Formula  Space group  Case  Method  Remark  Result  experiment
Pd5Se2  C2/c  (001) surface, 10.9 Å film  r2SCAN  -  work function 5.0 eV  -
InGa5Al2P8  Pm  neutral Al-on-Ga antisite (site 1 of 5), 32-atom cell, from the pure elements  PBEsol  -  formation energy -0.4 eV  -
Ag2CuSiS4  I-4  neutral Ag vacancy (site 1 of 2), 32-atom cell  rMS-RPBEl  doubtful: the average over energy may be far from the value at the Fermi level itself, and can even change the other way  density of states within about 0.4 eV of the Fermi level 0.624 states/eV per atom  -
Nb₅Si₃  Fmmm  Pb substituting for Nb (Pb(Nb)) (4-fold site), 1 of 20 replaced  mBEEF  doubtful: it includes the strain energy of another functional's geometry  substitution energy 4.9 eV  -
BaCuSbTe₃  P2₁/m  -  HSE06  -  computed band gap 1.1 eV  -
(100)-oriented ZrCoCu₂ surface  I4/mmm  slab thickness = 7.2 Å  PBEsol  -  mean distance to the nearest neighbour 2.452 Å; distance between the film's outermost nuclei 5.427 Å; shortest distance between two atoms 2.416 Å  -
Hf₂TaNbC₄  R3̄m  neutral Ta vacancy defect (Vac(Ta)), supercell of 32 atoms  r2SCAN  -  mean outward shift of the defect site's first shell of neighbours 0.083 Å; largest shift of a host atom 0.085 Å  -
Hg3ZnSe2Te2  R3m  (11-20) surface, 4.4 Å film  r2SCAN+rVV10  doubtful: it includes the strain energy of another functional's geometry  surface energy 0.2 J/m²  -
(100)-oriented Y₃CBi surface  P4/mbm  slab thickness = 6.9 Å  r2SCAN  -  mean distance to the nearest neighbour 2.515 Å; distance between the film's outermost nuclei 6.291 Å; shortest distance between two atoms 2.236 Å  -
YbPdPt₄  Cmmm  -  PBEsol  -  volume 17 Å³ per atom  -
(101)-oriented FeIr₃Ga₂ surface  P4/mmm  slab thickness = 11.4 Å  PBEsol  -  density of states within about 0.2 eV of the Fermi level 0.552 states/eV per atom; spin polarisation near the Fermi level -28.50 %; largest spin moment on one atom 3.111 μB  -
TiCuAl₅  R3m  neutral O interstitial (Oᵢ), 28-site supercell, all Δμ = 0 relative to the elemental phases  optB88-vdW  doubtful: it includes the strain energy of another functional's geometry  formation energy -3.3 eV  -
ZrS₃  P2₁/m  -  LDA  -  formation energy -1.5 eV per atom  formation enthalpy = -619.8 kJ/mol, or -1.606 eV/atom (powder, assessed value from Chemical Thermodynamics of Zirconium)
CaLa4Te5  I4/m  neutral C interstitial, 30-atom cell  PBEsol  -  density of states within about 0.4 eV of the Fermi level 0.490 states/eV per atom  -
(110)-oriented Y₄CN surface  Imma  slab thickness = 7.5 Å  r2SCAN+rVV10+SOC  doubtful: it includes the strain energy of another functional's geometry  surface energy 1.1 J/m²  -
SrCo₂Ga₅  Immm  neutral Co on the Ga site (Co(Ga)) (8-fold site), 32-site supercell, all Δμ = 0 relative to the elemental phases  PET-OMat-S (machine-learned potential)  -  formation energy 1.2 eV  -
Co₂Al₂Si  P3̄m1  -  optB86b-vdW  -  density of states within about 0.4 eV of the Fermi level 0.582 states/eV per atom  -
Mg₂AgAlTe₄  I4̄2m  Ti substituting for Al (Ti(Al)), 1 of 5 replaced  DD-PBE0  -  computed gap between filled and empty levels 2.052 eV; net spin moment of the cell 1 μB; largest spin moment on one atom 0.924 μB  -
Fe₁₅Pd  Pm3̄m  neutral Pd on the Fe site (Pd(Fe)) (site 4 of 4), supercell of 32 atoms  r2SCAN  -  largest shift of a host atom 0.062 Å  -
In₃Ga₂AlP₆  Pm  -  PBEsol  -  lattice constant a 5.665 Å; lattice constant b 3.995 Å; lattice constant c 12.01 Å  -
Hf₂ZrS₃Se₃  P31m  -  rev-vdW-DF2  -  computed smallest direct gap 1.478 eV  -
Hf₃VO₈  C2/m  neutral H interstitial (Hᵢ), supercell of 36 atoms  PBE0  doubtful  computed widest gap near the Fermi level 2.468 eV  -
Nb₁₂AlSi₅C₆  P6̄2m  -  PBEsol  -  formation energy -0.6 eV per atom  -
(100)-oriented ZrMoGe surface  Pnma  slab thickness = 3.5 Å  PBEsol  -  work function 3.6 eV  -
(001)-oriented SnGe₂ surface  I4₁/amd  d_slab = 4.5 Å, hydrogen termination  PET-MAD-S 1.6 (machine-learned potential)  -  surface energy relative to the bulk and H2 molecules 0.605 J/m²  -
CaIr₂B₂  -  (010)-oriented slab, thickness ≈ 9 Å, Mg substituted for the outermost Ca  EV93  -  work function 4.5 eV  -
BaNd2CoO5  Immm  (100) surface, 3.7 Å film  HSE06  -  largest spin moment on one atom 2.832 μB  -
Hf₄ZnGaN₂  P6̄m2  neutral Ga vacancy defect (Vac(Ga)), supercell of 32 atoms  PBEsol  -  density of states within about 0.4 eV of the Fermi level 0.425 states/eV per atom  -
(100)-oriented Ta₅Co surface  C2/m  slab thickness = 4.8 Å  PBEsol  -  density of states within about 0.2 eV of the Fermi level 1.040 states/eV per atom; spin polarisation near the Fermi level 16.48 %; largest spin moment on one atom 1.016 μB  -
FeRh4AuGa2  P4/mmm  neutral Ga vacancy (next to 4 Au and 8 Rh), 32-atom cell, from the pure elements  HSE06  doubtful: it includes the strain energy of another functional's geometry  formation energy 3.3 eV  -
TlZnCl₃  Cc  neutral Cl vacancy defect (Vac(Cl)) (site 2 of 3), 30-site supercell, all Δμ = 0 relative to the elemental phases  HSE06  -  formation energy 3.4 eV  -
ordered Si₀.₂₅Ge₀.₇₅S₂  P1  -  PET-MAD-S 1.6+D3(BJ) (machine-learned potential)  -  formation energy -0.6 eV per atom  -